Simulation summary

| Compound | Symmetry | Case | lab value | Theory | Remark | Result |
|---|---|---|---|---|---|---|
| EuLaPt2Zn2 | P-3m1 | - | - | hybrid DFT (HSE06) | - | bulk modulus 66 GPa |
| AsEr2O2 | I4/mmm | - | - | mBEEF | - | density of states within about 0.2 eV of the Fermi level 2.007 states/eV per atom; spin polarisation near the Fermi level -93.21 %; largest spin moment on one atom 2.621 μB |
| In2Ni | Fm-3m | - | - | DFT (PBEsol) | without LO-TO splitting | highest zone-center phonon frequency 182 cm⁻¹ |
| Zr3TiAg2Cu2 | I4mm | - | - | BEEF-vdW | - | density of states within about 0.4 eV of the Fermi level 0.624 states/eV per atom; energy of mixing from Ti2AgCu and Zr2AgCu in the P4mm structure 16.35 meV/atom |
| In6Ti | Fm-3m | - | - | r²SCAN+D3(BJ)-ATM | - | density of states within about 0.2 eV of the Fermi level 0.599 states/eV per atom |
| HgMg4STe4 | R3m | - | - | DFT (LDA) | - | calculated band gap 0.50 eV |
| KScSe2 | R-3m | - | - | DFT (PBEsol) | - | static dielectric constant 15.1 |
| TaMoAs2 | Imm2 | - | - | rSCAN | - | volume 16.7 Å³ per atom |
| Ag2FrRbTe2 | P-3m1 | - | - | TPSS | - | calculated band gap 0.53 eV |
| CdHgMgS3 | Imm2 | - | - | DFT (r2SCAN) | - | hole mass (harmonic mean over directions) 0.414 m_e |
| Ba2S6TiZr | Fm-3m | - | - | hybrid DFT (HSE06) | - | calculated smallest direct gap 0.744 eV; hole mass (harmonic mean over directions) 0.558 m_e |
| ilmenite-type magnesium metagermanate | R-3 | ε_biax = +1.5% in the (10-10) plane | - | rigid-ion Morse (force field) | - | energy relative to the unstrained cell 4.729 meV/atom; mean in-plane stress, positive in tension 4.908 GPa |
| CGaHfTa | P-3m1 | ε_biax = +1% in the (11-20) plane | - | PET-MAD-S 1.6 (machine-learned potential) | - | lowest optical phonon at the zone centre (negative if imaginary) 57.27 cm⁻¹ |
| AuCuGa2O4 | P-6m2 | P = 4 GPa | - | PET-OMAD-S (machine-learned potential) | - | lowest optical phonon at the zone centre (negative if imaginary) 47.02 cm⁻¹ |
| wurtzite CdO | P63mc | started as wurtzite | CdO (Fm-3m): volume = 12.95 Å³/atom (diffraction) | SevenNet-0 (machine-learned potential) | - | volume 17.0 Å³ per atom |
| S7Sc2Si2 | C2/m | - | - | DFT (PBEsol) | without LO-TO splitting | highest zone-center phonon frequency 529 cm⁻¹ |